HSE06@PBE gives B5NP4 [#8] a calculated energy band gap of 1.6 eV.
HSEsol predicts that a sheet of copper iodide (+3% uniaxial strain in its plane, at right angles to a shortest lattice vector, other dimensions held) has a calculated energy band gap of 3.4 eV.
LDA gives Ru3Ge [#221] a calculated energy band gap of 0.0 eV.
GW (G0W0 from LDA) predicts that hexagonal diamond silicon (-1% biaxial strain in the (10-10) plane) has a calculated energy band gap of 0.8 eV. When unstrained Si (4-layer polytype, P63/mmc) is measured, the band gap is 1.2 eV (optical transmission).